Simulation summary

compound, symmetry, system, theory, remark, highest-frequency Γ mode without LO–TO splitting [cm^-1], lab value
ordered Ge0.5Si0.5O2, "Cmmm, No. 65", biaxially strained by -1.5% in the (001) plane, PET-OMat-S (machine-learned potential), without LO-TO splitting, 867, -
CsCl-type CsBr, -, -, DFT-PBE, without LO-TO splitting, 55, highest zone-centre phonon 76.39 cm⁻¹ (measured phonon dispersion)
TaK3O8, "I-42m, No. 121", biaxially strained by +0.75% in the (001) plane, r²SCAN+D3(BJ)-ATM, without LO-TO splitting, 905, "unstrained TaK3O8 (I-42m): highest zone-centre phonon 833 cm⁻¹ (powder, room-temperature Raman)"
LiBr2F, "P4/mmm, No. 123", -, revTPSS, doubtful; without LO-TO splitting, 287, -